Compound; Space group; Case; Functional; Volume per atom [A^3/atom]; experimental value
Be2Au; Fd-3m; -; DFT (r2SCAN); 10.9; -
wurtzite InAs; P63mc; +1.6% uniaxial strain along [0001]; hybrid DFT (HSE06); 28.7; unstrained InAs (F-43m): volume = 27.79 Å³/atom (diffraction)
SrCo₂Al₉; P6/mmm; -; DFT-PBEsol; 17.2; -
InGa₇P₈; R3m; -; PET-OMat-S+D3(BJ) (machine-learned potential); 20.8; -